Simulation summary

hybrid DFT (HSE06) run on double perovskite Ca2NiO6Os finished: calculated energy gap = 1.00 eV [experiment: band gap 0.33 eV (polycrystal, transport gap from activated four-probe dc conductivity)]
r²SCAN+U run on copper magnesium cobalt oxide (CuMg6CoO8) (P4/mmm) finished: enthalpy of formation = -2.52 eV/atom
DFT (r2SCAN) run on calcium titanium iridium germanide (Ca2TiIr4Ge3) (P-4m2) finished: mean Ca Bader volume = 13.0 Å^3, mean Ti Bader volume = 10.6 Å^3, mean Ir Bader volume = 24.2 Å^3, mean Ge Bader volume = 15.8 Å^3
DFT (r2SCAN) run on Sc12Pd6Bi (Im-3) finished: abs(C_Q) for Pd = 302 MHz, Pd NQR frequency ν_NQR (highest line) = 82.1 MHz, Bi-site V_zz = 0.00 ×10²¹ V/m²